GdPb₁₄CsS₁₆ [P4/mmm, tetragonal] / r²SCAN+rVV10 / volume per atom: 27 Å³ per atom
Ba₄SiTe₂ [I4̄2d, tetragonal] / DFT-r2SCAN / volume per atom: 40 Å³ per atom
Ni₄Dy₃Gd [Pm, monoclinic] / DFT-r2SCAN / volume per atom: 20 Å³ per atom
MoFeGe [F-43m] / DFT-r2SCAN / volume per atom: 14 Å³ per atom
FeCo8 [P-31m] / DFT-r2SCAN / volume per atom: 11 Å³ per atom
perovskite samarium scandate / DFT-r2SCAN / volume per atom: 13 Å³ per atom [measured: volume 12.70 Å³/atom (diffraction)]
PtNi₂Co₃ [C2, monoclinic] / DFT-r2SCAN / volume per atom: 12 Å³ per atom
Th₂C [R3̄m, rhombohedral] / r²SCAN+D4 / volume per atom: 25 Å³ per atom
RhRbTe₂ [R3̄m, rhombohedral] / DFT-r2SCAN / volume per atom: 30 Å³ per atom
PaSiSe [P4/nmm, tetragonal] / DFT-r2SCAN / volume per atom: 22 Å³ per atom
SnPd₆Gd [Fm3̄m, cubic] / DFT-r2SCAN / volume per atom: 17 Å³ per atom
Ti3Cr2Tc2 [R-3m] / DFT-r2SCAN / volume per atom: 15 Å³ per atom
Al₈Th₃Sr [Pmmn, orthorhombic] / DFT-r2SCAN / volume per atom: 24 Å³ per atom
ReLiO₃ [P2/c, monoclinic] / DFT-r2SCAN / volume per atom: 10 Å³ per atom
BaY₂O₄ (barium yttrium oxide) [Pnma, orthorhombic] / DFT-r2SCAN / volume per atom: 16 Å³ per atom
Mo₂WS₁₄ [P312, trigonal] / HSE06+D3 / volume per atom: 23 Å³ per atom
SrPbO₃ (strontium plumbate) [R3̄, rhombohedral] / DFT-r2SCAN / volume per atom: 16 Å³ per atom [measured: SrPbO3 (Pnma): volume 14.54 Å³/atom (diffraction)]
Ca3Si4B12 [Cmmm] / DFT-r2SCAN / volume per atom: 13 Å³ per atom
Lu₂Se₃ (lutetium(III) selenide) [P1̄, triclinic] / DFT-r2SCAN / volume per atom: 27 Å³ per atom
Nb₂Se [C2/m, monoclinic] / DFT-r2SCAN / volume per atom: 21 Å³ per atom
HgRa₆As₂ [C2/m, monoclinic] / r²SCAN+D4 / volume per atom: 57 Å³ per atom
Re₅WSc₂N₁₂ [Amm2, orthorhombic] / DFT-r2SCAN / volume per atom: 11 Å³ per atom
BeZnSiO₄ [R3, rhombohedral] / DFT-r2SCAN / volume per atom: 10 Å³ per atom
GaNi₃Si₅ [Imm2, orthorhombic] / DFT-PBEsol / volume per atom: 13 Å³ per atom